Calculated properties

Calculations on NiWO4 (P2/c) with vdW-DF yield a largest on-site spin moment of 1.539 μ_B. When it is measured, the ordered moment is 2.25 μB (single crystal, for Ni, single-crystal neutron diffraction).

With r²SCAN, we obtain for $\mathrm{V_{O}}^{0}$ (next to 2 Fe and 2 Zr) in Fe$_{2}$ZrO$_{5}$ (No. 63) (48 atoms per supercell) (remark: doubtful) a largest on-site spin moment of 3.974 μ_B.

Calculations on $\mathrm{Te_{Al}}$ in beta-Al$_{2}$TiO$_{5}$ (No. 63) (1 of 12 replaced) with r²SCAN yield a largest on-site spin moment of 0.554 μ_B.

With GGA-PBEsol, we obtain for $\mathrm{As_{i}}^{0}$ in Sr$_{2}$As (No. 139) (30 atoms per supercell) a largest on-site spin moment of 0.038 μ_B.

With HSEsol, we obtain for $\mathrm{Ga_{Co}}$ (site 2 of 3) in Co$_{5}$Ni$_{6}$Cu (No. 65) (1 of 15 replaced) a largest on-site spin moment of 2.291 μ_B.

With HSE, we obtain for TbAgTe$_{2}$ (100) (No. 113) (6.9 Å slab) (remark: not the ground state) a largest on-site spin moment of 5.929 μ_B.

Calculations on Pr$_{2}$O$_{2}$Te (101) (No. 139) (3.8 Å slab) with r²SCAN yield a largest on-site spin moment of 1.863 μ_B.

With GGA-PBEsol, we obtain for the (311) surface of L12 CrPt3 (Pm-3m) (3.5 Å film) (remark: doubtful: the result may have an error that comes from the set-up or the analysis) a largest on-site spin moment of 3.071 μ_B.

With GGA-PBEsol, we obtain for $\mathrm{Sr_{Cs}}$ (19-fold site) in hexagonal elpasolite Cs$_{2}$NaGaF$_{6}$ (1 of 8 replaced) (remark: doubtful: two programs disagree under PBEsol) a largest on-site spin moment of 0.228 μ_B.

Calculations on $\mathrm{V_{La}}^{0}$ in La$_{2}$ScFeO$_{6}$ (No. 2) (30 atoms per supercell) with HSE (remark: not the ground state) yield a largest on-site spin moment of 4.146 μ_B.

With HISS, we obtain for BaSr$_{2}$Fe$_{2}$O$_{6}$ (101) (No. 139) (3.8 Å slab) (remark: not the ground state) a largest on-site spin moment of 3.951 μ_B.

Calculations on TmAl3B4O12 (R32) with MVS yield a largest on-site spin moment of 2.731 μ_B.

Calculations on KReBr$_{6}$ (No. 148) with HSEsol yield a largest on-site spin moment of 1.778 μ_B.

Calculations on KMnCl$_{3}$ (No. 127) with PBEsol+SOC (remark: not the ground state) yield a largest on-site spin moment of 4.455 μ_B and a highest atom-resolved orbital moment m$_{L}$ in absolute value of 0.003 μ_B. As measured, KMnCl3 (α, Pnma) has an ordered moment of 4.6 μB (for Mn).

With HISS, we obtain for PuOCl (100) (No. 129) (9.8 Å slab) a largest on-site spin moment of 4.379 μ_B.

With r²SCAN, we obtain for $\mathrm{F_{i}}^{0}$ in Ba$_{4}$P$_{2}$S (No. 141) (28 atoms per supercell) (remark: doubtful: differences from other cells or methods may come from unequal k-meshes, smearings or other settings) a largest on-site spin moment of 0.170 μ_B.

With rVV10, we obtain for monoclinic UNa2S3 (C2/m) a largest on-site spin moment of 1.816 μ_B.

Calculations on CoHfF$_{6}$ (No. 225) with r2SCAN+rVV10 yield a largest on-site spin moment of 2.711 μ_B.

Calculations on $\mathrm{P_{Si}}$ in Sr$_{3}$VSi$_{2}$O$_{8}$ (No. 164) (1 of 6 replaced) with BEEF-vdW yield a largest on-site spin moment of 2.760 μ_B.

With r2SCAN+D3(BJ), we obtain for K$_{2}$H$_{2}$VOF$_{5}$ (No. 15) a largest on-site spin moment of 1.620 μ_B.

With r2SCAN+D4, we obtain for a neutral P vacancy (site 6 of 8) in In2Ga5AlP8 (P3m1) (48-atom cell) a largest on-site spin moment of 0.098 μ_B.

With HSE, we obtain for FeF$_{2}$ (110) (No. 12) (3.7 Å slab) (remark: not the ground state) a largest on-site spin moment of 3.579 μ_B.

Calculations on PrZnSbO (P4/nmm) with MVS yield a largest on-site spin moment of 1.875 μ_B.

Calculations on $\mathrm{V_{P}}^{0}$ (site 2 of 3) in GaAl$_{5}$P$_{6}$ (No. 115) (48 atoms per supercell) with TPSS yield a largest on-site spin moment of 0.050 μ_B.

Calculations on the (100) surface of Rb2NiBr5 (I4mm) (7.4 Å film) with HSE yield a largest on-site spin moment of 1.133 μ_B.

Calculations on a slab cut parallel to the (110) plane of InMnI$_{3}$ (approximately 8 Å thick, indexed in the ordered unit cell, with Cl on the outermost I sites) with DFT-LDA yield a largest on-site spin moment of 4.193 μ_B.

Calculations on a neutral H interstitial in Cs3SO4F (P-43m) (36-atom cell) with r2SCAN+rVV10 (remark: doubtful: differences from other cells or methods may come from unequal k-meshes, smearings or other settings) yield a largest on-site spin moment of 0.770 μ_B.

Calculations on Fe-langasite Sr$_{3}$Fe$_{3}$Si$_{2}$NbO$_{14}$ with OFR2 (remark: not the ground state) yield a largest on-site spin moment of 3.932 μ_B. Experimentally, Sr3Fe3Si2NbO14 (P321) has an ordered moment of 3.87 μB (for Fe, 1.8 K, neutron powder diffraction).

With GGA-PBEsol, we obtain for FeBi$_{2}$SnO$_{6}$ (010) (No. 14) (12.0 Å slab) a largest on-site spin moment of 3.394 μ_B.

With GAM, we obtain for HfCrRuAl (No. 216) a largest on-site spin moment of 3.026 μ_B.

Calculations on CaRuO$_{4}$ (No. 80) with GGA-PBEsol yield a largest on-site spin moment of 0.796 μ_B.

With GGA-PBEsol, we obtain for the (11-20) surface of BaScIrO6 (P312) (10.6 Å film) a largest on-site spin moment of 0.851 μ_B.